Compound; Symmetry; Theory; Shear modulus G [GPa]; Young's modulus E [GPa]; measured
RbTlGeTe4; I-4; r²SCAN+rVV10; 7.8; 19.5; -
AlB2-type TaB2; -; r²SCAN; 206; 507; shear modulus = 228 GPa (powder), Young's modulus = 551 GPa